Simulation summary

HSE06@PBE predicts that anatase-type ZrO2 in I41/amd, no. 141 has a calculated smallest direct gap of 6.095 eV. Experiment gives ZrO2 (monoclinic, P21/c) a smallest direct gap of 5.3 eV (electron energy loss spectroscopy). DFT (PBEsol) gives the (100) surface of Hg2ZnSTe2 in I-4m2 (4.3 Å film) a calculated smallest direct gap of 0.984 eV. r2SCAN+D3(BJ)-ATM gives an ultrathin sheet of Pt4S3Se5 in Cm, no. 8 (1L nanosheet) a calculated smallest direct gap of 1.726 eV. HSE06+D3 gives an ultrathin sheet of C3NH5Br in P-1, no. 2 (1L nanosheet) a calculated smallest direct gap of 5.010 eV. HSE06 hybrid DFT gives the (0 0 1) ZnGeO3 surface in Pnma, no. 62 (t_film = 7.5 Å) a calculated smallest direct gap of 3.176 eV. PBE0@PBE predicts that the (100) surface of HfO2 in P42/nmc (3.6 Å film) (remark: doubtful: the cells may differ in a second way, such as a distortion that only some of them made, so their differences needn't come from the stated change) has a calculated smallest direct gap of 6.464 eV. When bulk HfO2 (phase not stated) is measured, the smallest direct gap is 5.9 eV. r2SCAN meta-GGA gives the (1 0 0) In5AsSb4 surface in I-4, no. 82 (t_film = 15.2 Å) a calculated smallest direct gap of 0.861 eV. HISS gives a (010) slab of CaZrO3 (thickness ≈ 10 Å, indices referred to the ordered cell) a calculated smallest direct gap of 3.309 eV. HSE06 hybrid DFT predicts that CsAuH3 in I4/mmm, no. 139 has a calculated smallest direct gap of 3.889 eV. HSEsol predicts that Tl5Br4I in C2/m, no. 12 has a calculated smallest direct gap of 2.827 eV. HSE06 hybrid DFT gives the (11-20) In2Al2AsSb3 surface in P3m1, no. 156 (t_film = 8.8 Å) a calculated smallest direct gap of 1.772 eV. DFT-LDA gives the (1 0 0) Ga6PAs5 surface in C2, no. 5 (t_film = 17.9 Å) a calculated smallest direct gap of 0.803 eV. r2SCAN+D3(BJ) predicts that an ultrathin sheet of Y2CI2 in P-3m1, no. 164 (N = 2 layers) has a calculated smallest direct gap of 1.166 eV. GW (G0W0@PBE) gives the (0001) surface of trigonal Na3InCl6 in P-31c (18.5 Å film) a calculated smallest direct gap of 6.868 eV. HISS gives the (010) surface of BaScAuSe3 in P21/m (8.1 Å film) a calculated smallest direct gap of 2.842 eV. optB88-vdW predicts that the (1 0 0) SrS3 surface in Aea2, no. 41 (t_film = 10.1 Å) has a calculated smallest direct gap of 0.889 eV.